First-principles data

Within PBE, La2Ti2O5Te in #123 (remark: doubtful: it includes the strain energy of another functional's geometry) is found to have a formation energy from the elements of -2.52 eV per atom. Within PBEsol, Sr5Re5Si6 in #8 is found to have a formation energy from the elements of 0.11 eV per atom. Within PW91, IrPtCu9Al in #44 (remark: doubtful: it includes the strain energy of another functional's geometry) is found to have a formation energy from the elements of -0.04 eV per atom. GeSi3O8 in #149 (ordered, space group P312, 50% unlike pairs) was studied in PBEsol, where its formation energy from the elements equals -2.46 eV per atom. Within AM05, Ni2WSb in Fm-3m (remark: doubtful) is found to have a formation energy from the elements of 0.34 eV per atom. Within r2SCAN, silicon(IV) oxide (SiO2) in #5 (remark: doubtful: it includes the strain energy of another functional's geometry) is found to have a formation energy from the elements of -3.00 eV per atom. When SiO2 (P3221) is measured, the formation enthalpy is -910.6 kJ/mol (298.15 K, CODATA key value). Pb2SnCrS6 in #38 was studied in PBEsol, where its formation energy from the elements equals -0.35 eV per atom. InAlPSb in #160 was studied in PBE, where its formation energy from the elements equals -0.15 eV per atom.